Calculated properties

GGA-PBEsol gives intermetallic CdSnBi2 (I-42d) an atomic volume of 37.5 Å3/atom.

GGA-PBEsol predicts that CuBaSeF (P4/nmm) has a computed width of the largest electronic gap close to E_F of 1.311 eV and a computed highest occupied to lowest unoccupied eigenvalue gap of 1.311 eV. Experiment gives it a band gap of 3.0 eV (298 K, bulk sample, undoped).

HSE06 hybrid DFT gives intermetallic Rh3NiAl6 (11-20) (P3m1) (4.1-Å-thick slab) a computed bandgap of 0.00 eV.

GGA-PBEsol predicts that As substituting for Se (site 3 of 10) in a sheet of Hf2Sn2PtSe10 (5% As) has a computed width of the largest electronic gap close to E_F of 0.605 eV and a computed highest occupied to lowest unoccupied eigenvalue gap of 0.000 eV.

HISS gives intermetallic Mg5LaY2 (I4/mmm) a computed bandgap of 0.00 eV.

r2SCAN meta-GGA gives a neutral Nb vacancy (V_Nb) (7-fold site) in niobium silicide Nb5Si4 (P6_3/mcm) (supercell of 36 atoms) a mean outward displacement of first-shell atoms from the defect site of -0.119 angstrom and a maximum host-atom displacement of 0.264 angstrom.

HSEsol gives the (11-20) surface of MgAs2O6 (P-31m) (7.2 Å film) an E_vac − E_CBM of 5.05 eV.

HSE06 hybrid DFT gives Cu substituting for Au (next to 10 Au and 2 Sn) in Au5Sn (R32) (1 in 20) a density of states within about 0.4 eV of the Fermi energy of 0.243 states/eV per atom.

GGA-PBEsol predicts that PuIn3 (Pm-3m) has a lattice constant a of 4.568 angstrom. In experiments on it, a = 4.607 Å (partially ordered AuCu3 type).

GGA-PBEsol predicts that Si on the Sb site (Si_Sb) (site 4 of 4) in Al5Ga3As4Sb4 (R3m) (sublattice concentration 1/12) (remark: doubtful: it relaxed to a cell whose proportions differ from the given one's by over 8%) has a computed highest occupied to lowest unoccupied eigenvalue gap of 0.000 eV.

r2SCAN+D3(BJ) gives Mo3WSe5Te3 (P1) a lattice constant a of 3.387 angstrom, a b-axis lattice constant of 5.863 angstrom and a c-axis length of 13.88 angstrom.

HSE06 hybrid DFT predicts that a (11-20) slab of uranium lanthanum oxide ULa2O6 (P-3m1) (7.8-Å-thick slab) has an ionization energy of 5.37 eV.

BEEF-vdW gives V substituting for Pb in beta-PbO2 (P42/mnm) (1 in 8) a substitution energy of -4.67 eV.

EAM (force field) gives intermetallic Ta2Ti5WMo4 (I4/mmm) a G_Hill of 77.22 GPa, an isotropic Young's modulus in the Voigt–Reuss–Hill (VRH) scheme of 203.7 GPa, a highest Γ-point phonon frequency of the simulation cell of 299.6 cm⁻¹, a Poisson's ratio ν_H in the Hill approximation of 0.319, a polycrystalline longitudinal sound velocity of 5.482 km/s and a polycrystalline transverse sound velocity of 2.826 km/s.

r2SCAN meta-GGA predicts that Ge on the Cu site (Ge_Cu) in chalcopyrite copper aluminium ditelluride (sublattice concentration 1/8) has a substitution energy of 2.90 eV.

GGA-PBEsol predicts that intermetallic Co2AgAl3 (110) (P4/mmm) (4.0-Å-thick slab) has a density of states within about 0.2 eV of the Fermi energy of 0.831 states/eV per atom, a DOS spin polarization near E_F of -47.45 % and a max. atomic spin moment m_s of 0.654 μ_B.

r2SCAN+rVV10 predicts that intermetallic Sc2Au2Zn3 (100) (C2/m) (4.4-Å-thick slab) has a work function Φ of 3.70 eV.

GGA-PBEsol predicts that a neutral Cu vacancy (V_Cu) (site 3 of 4) in copper zinc germanide Cu9Zn2Ge (P4/mmm) (supercell of 48 atoms) has a density of states within about 0.4 eV of the Fermi energy of 0.301 states/eV per atom.

r2SCAN meta-GGA gives K2PdCd2Cl8 (C2/m) (remark: doubtful) an electron effective mass of 3.28 m_e.

r2SCAN+SOC gives SrAg2Te2 (P-3m1) (remark: doubtful: it includes the strain energy of another functional's geometry) a formation energy from the elements of -0.86 eV per atom.

MACE-MPA-0 (machine-learned potential) predicts that L12 Rh3Ta has an atomic volume of 14.9 Å3/atom. Measurements on Rh3Ta (Pm-3m) find a volume of 14.38 Å³/atom (diffraction).

GGA-PBEsol predicts that the cesium rubidium indium bromide CsRbInBr5 (Pmmm) has an average electronic part of the relative permittivity of 3.151 and a long-wavelength index of refraction (isotropic average) of 1.775.

HISS predicts that Zn on the Al site (Zn_Al) (site 1 of 3) in intermetallic Y2Au3Al4Sn (C222) (sublattice concentration 1/12) has a density of states within about 0.4 eV of the Fermi energy of 0.261 states/eV per atom.

HSE06 hybrid DFT predicts that the strontium iron nitride Sr3FeN3 (P6_3/m) has a density of states within about 0.4 eV of the Fermi energy of 0.159 states/eV per atom and a max. atomic spin moment m_s of 2.057 μ_B.